Simulation summary

[HSE] RbH3O2 (Cc), P substituting for O (3-fold site), 1 in 12: calculated largest eigenvalue gap in the neighborhood of the Fermi level = 2.329 eV, calculated E_gap (HOMO-LUMO) = 1.651 eV, cell spin magnetic moment = 1 Bohr magnetons, highest spin magnetic moment among all atomic sites = 0.364 Bohr magnetons
[r²SCAN+rVV10] ullmannite-type IrSbSe (P213): calculated largest eigenvalue gap in the neighborhood of the Fermi level = 1.463 eV, calculated E_gap (HOMO-LUMO) = 1.463 eV
[HSE] Ag1 Cl3 K1 (C2/c), neutral silver interstitial, 30-atom supercell: calculated largest eigenvalue gap in the neighborhood of the Fermi level = 2.882 eV, calculated E_gap (HOMO-LUMO) = 0.000 eV, highest spin magnetic moment among all atomic sites = 0.314 Bohr magnetons
[GGA-PBEsol] Bi2 Sb1 Sc1 Se6, arsenic-for-selenium substitution (site 2 of 6) in a sheet, 1 in every 24 substituted: calculated largest eigenvalue gap in the neighborhood of the Fermi level = 0.826 eV, calculated E_gap (HOMO-LUMO) = 0.000 eV
[BLYP] N2 Se1 Zr2 (P6₃/mmc), silicon-for-nitrogen substitution, 1 in every 16 substituted: calculated largest eigenvalue gap in the neighborhood of the Fermi level = 0.492 eV, calculated E_gap (HOMO-LUMO) = 0.000 eV
[HSE] delafossite ScCuO2 (R-3m), Gd substituting for Sc, 1 in 7 (remark: doubtful: the k-points may have missed a band edge, or a crossing of bands): calculated largest eigenvalue gap in the neighborhood of the Fermi level = 3.642 eV, calculated E_gap (HOMO-LUMO) = 3.642 eV; vs expt.: undoped ScCuO2 (3-layer polytype, R-3m): optical gap 3.88 eV (powder, UV-vis absorption spectra)
[HSE] Al3 As3 Ga1 Sb1 (Pmm2), neutral fluorine interstitial, 32-atom supercell: calculated largest eigenvalue gap in the neighborhood of the Fermi level = 1.299 eV, calculated E_gap (HOMO-LUMO) = 0.000 eV
[PBE0] O2 Sr1 (Cmcm), lutetium-for-strontium substitution, 1 in every 12 substituted (remark: doubtful): calculated largest eigenvalue gap in the neighborhood of the Fermi level = 3.715 eV
[r²SCAN] MgBeZn2O4 (I-42m): calculated largest eigenvalue gap in the neighborhood of the Fermi level = 2.764 eV, calculated E_gap (HOMO-LUMO) = 2.764 eV
[r²SCANh] BiSeO3Cl (P212121), neutral O interstitial, 24-atom cell: calculated largest eigenvalue gap in the neighborhood of the Fermi level = 4.146 eV, calculated E_gap (HOMO-LUMO) = 4.146 eV
[r²SCAN+D3(BJ)] As2 Be2 Li1 Na1 (P-3m1), neutral arsenic-on-beryllium antisite, 54-atom supercell: calculated largest eigenvalue gap in the neighborhood of the Fermi level = 1.052 eV, calculated E_gap (HOMO-LUMO) = 0.000 eV
[r²SCAN] ordered Cd₀.₇₅Hg₀.₂₅Te (P3m1), neutral missing cadmium atom (site 2 of 3), 32-atom supercell: calculated largest eigenvalue gap in the neighborhood of the Fermi level = 0.688 eV, calculated E_gap (HOMO-LUMO) = 0.000 eV; vs expt.: Cd0.75Hg0.25Te (alloy, F-43m): optical gap 1.03 eV (film, electrodeposited, annealed at 300 C, optical absorption)
[r²SCAN] Ba1 Ni2 O8 V2 (R-3): calculated largest eigenvalue gap in the neighborhood of the Fermi level = 2.296 eV, calculated E_gap (HOMO-LUMO) = 2.296 eV
[HSE06+D3(BJ)] Hg1 Se2 Te1 (C2/m), neutral mercury-on-tellurium antisite, 36-atom supercell: calculated largest eigenvalue gap in the neighborhood of the Fermi level = 0.921 eV, calculated E_gap (HOMO-LUMO) = 0.921 eV
[DD-r²SCANH] Cd3 Cl8 K3 O1 (P1), pair in the far arrangement (remark: doubtful): calculated largest eigenvalue gap in the neighborhood of the Fermi level = 4.580 eV
[r²SCAN] K2 Li2 S1 Se1 (P4mm), neutral missing lithium atom, 24-atom supercell: calculated largest eigenvalue gap in the neighborhood of the Fermi level = 3.321 eV, calculated E_gap (HOMO-LUMO) = 0.000 eV